Computed values

| crystal | space group | expt. | theory | computed band gap [eV] |
|---|---|---|---|---|
| CsRh5S8 | C2/m | - | HSE06 hybrid DFT | 1.39 |
| LaInPO | R-3m | - | HSE06 hybrid DFT | 2.41 |
| tetragonal PtBaGeSi2 | I4mm, No. 107 | - | HSE06 hybrid DFT | 0.00 |
| Ni3Cr(PO4)4 | Pm | - | r2SCAN+U | 0.00 |
| triclinic C18H13Cl2N3OS | P-1, No. 2 | - | HSE06 hybrid DFT | 3.65 |
| monoclinic FeTeSe | P2/m, No. 10 | - | HSE06 hybrid DFT | 0.00 |
| monoclinic CsIrO4 (cesium iridium oxide) | C2/c, No. 15 | - | HSE06 hybrid DFT | 1.88 |
| YNi2B2 | C2/c | - | r2SCAN meta-GGA | 0.00 |
| C10H14Cl4N4Zn | C2/c | - | HSE06 hybrid DFT | 4.00 |
| tetragonal CaFeC (calcium iron carbide) | P4/nmm, No. 129 | - | r2SCAN+rVV10 | 0.00 |
| KNaSeO4 | I-4 | - | r2SCAN meta-GGA | 4.69 |
| hexagonal NaNbTe2 (sodium niobium telluride) | P63/mmc, No. 194 | - | HSE06 hybrid DFT | 0.87 |
| Sr2Pt4As2P | I-4m2 | - | r2SCAN meta-GGA | 0.00 |
| monoclinic V2O3 (vanadium oxide) | C2/c, No. 15 | band gap 0.6 eV (at an unstated temperature) | HSE06 hybrid DFT | 2.12 |
| orthorhombic SnCu2Se2S | Cmc21, No. 36 | - | HSE06 hybrid DFT | 0.44 |
| monoclinic KNa2RhF8 (potassium sodium rhodium fluoride) | P2/m, No. 10 | - | HSE06 hybrid DFT | 0.00 |
| trigonal Cs3Mg2PuBr9 (cesium magnesium plutonium bromide) | P-3m1, No. 164 | - | r2SCAN+rVV10 | 0.00 |
| monoclinic ScInCl6 (scandium indium chloride) | C2, No. 5 | - | HSE06 hybrid DFT | 4.83 |
| Ce3Ru4Al12 | P63/mmc | - | r2SCAN meta-GGA | 0.00 |
| tetragonal Pd12Ag3Sb (palladium silver antimonide) | P4/mmm, No. 123 | - | HSE06 hybrid DFT | 0.00 |
| monoclinic LuRbAs2S7 | C2, No. 5 | - | r2SCAN+rVV10 | 1.89 |
| trigonal Sn3TiBa4Si12O36 | P312, No. 149 | - | HSE06 hybrid DFT | 5.30 |
| monoclinic Rb3La2PuSe6 (rubidium lanthanum plutonium selenide) | C2/m, No. 12 | - | HSE06 hybrid DFT | 2.47 |
| tetragonal Ag2BeCl4 (silver beryllium chloride) | I-42m, No. 121 | - | HSE06 hybrid DFT | 3.72 |
| Ti7SiN8 | Fm-3m | - | HSE06 hybrid DFT | 0.00 |
| monoclinic TiCeO3Cl | C2/m, No. 12 | - | HSE06 hybrid DFT | 2.59 |
| rhombohedral SrPtZnAl intermetallic | R3m, No. 160 | - | r2SCAN meta-GGA | 0.00 |
| tetragonal CuMnIn2Se4 (copper manganese indium selenide) | I-42m, No. 121 | - | HSE06 hybrid DFT | 0.00 |
| monoclinic Pd3Pt4Cu intermetallic | C2/m, No. 12 | - | r2SCAN meta-GGA | 0.00 |
| orthorhombic NaAc4AuO8 (sodium actinium gold oxide) | Cmmm, No. 65 | - | HSE06 hybrid DFT | 3.44 |
| PtN2 | Pa-3 | - | GW (G₀W₀@r2SCAN) | 2.23 |
| uklonskovite (NaMg(SO4)F·2H2O) | - | - | HSE06 hybrid DFT | 7.20 |